When unstrained KH (Fm-3m) is measured, the volume is 23.15 Å³/atom (diffraction). Within r2SCAN meta-GGA, CsCl-type KH (biaxially strained by +2.4% in the (001) plane) (remark: doubtful) is found to have a volume per atom of 20.1 Å3/atom.
Within DFT-LDA, cubic HfCu$_{3}$S$_{4}$ (P-43m) is found to have a volume per atom of 19.4 Å3/atom.
rhombohedral In$_{3}$AlP$_{3}$Bi (R3m) was studied in PET-OMAD-S (machine-learned potential), where its bulk modulus equals 57 GPa.
Within B3PW91, K2Ag2ThS4 (C2/m) (+0.8% uniaxial strain along [100]) is found to have a theoretical min. direct gap of 2.852 eV.
stannite-type CuMn$_{2}$InSe$_{4}$ (I-42m) (biaxially strained by -1.5% in the (001) plane) was studied in DFT (PBEsol), where its lowest ω$_{opt}$(Γ) (< 0 if imaginary) equals 53.09 cm⁻¹.
monoclinic Mg$_{4}$Pt$_{3}$AuGa$_{2}$ (C2) (biaxially strained by +2% in the (001) plane) was studied in DFT (PBEsol), where its electronic density of states near the Fermi level (within about 0.2 eV) equals 0.308 states/eV per atom, its ΔE vs. the undeformed cell equals 7.225 meV atom⁻¹ and its mean biaxial stress (tension positive) equals 3.284 GPa.
Within DFT (PBEsol), CuIn4Sb (C2/m) is found to have an electronic density of states near the Fermi level (within about 0.2 eV) of 0.425 states/eV per atom, an isotropic shear modulus μ (Hill approximation) of 11.90 GPa, an E$_{VRH}$ of 33.02 GPa, an unscreened plasma energy averaged over polarisation directions of 7.032 eV, a direction-averaged ρλ of 11.08 10⁻¹⁶ Ω m² and a ν$_{VRH}$ of 0.387.
Within DFT (PBEsol), KBiO2 (C2/c) is found to have a mean electronic dielectric constant ε$_{∞}$ of 4.391 and a direction-averaged n(0) of 2.096.
Within PET-OMat-S (machine-learned potential), rhombohedral Mg$_{3}$ZnSe$_{4}$ (R-3m) (at 2.5 gigapascals) is found to have a κ$_{l}$,avg (300 K) of 1.528 W/mK, a κ$_{lat}$ ⊥ c at 300 K of 1.549 W/mK, a c-axis phonon thermal conductivity κ$_{ph}$ at T = 300 K of 1.485 W/mK and a mean phonon thermal conductivity κ$_{ph}$ at 300 K, excluding phonon-isotope scattering of 1.541 W/mK.
rhombohedral TlAsF$_{6}$ (R-3) was studied in MS-B86bl, where its E$_{form}$ equals -1.99 eV/atom.
Within DFT-LDA, hexagonal SiSn (P6$_{3}$mc) (biaxially strained by -1.5% in the (0001) plane) is found to have a ΔE vs. the undeformed cell of 6.030 meV atom⁻¹ and a mean biaxial stress (tension positive) of -2.541 GPa.
tetragonal MgSe (P4$_{2}$/mnm) was studied in optB88-vdW, where its volume per atom equals 28.1 Å3/atom.